We ran MN15-L on CaMg$_2$N$_2$ [P$\bar{3}$m1] (-2.25% uniaxial strain parallel to [0001]) and found that its calculated bandgap energy is 2.63 eV. Experiment gives unstrained CaMg2N2 (P-3m1) a band gap of 3.25 eV (powder, optical reflectance).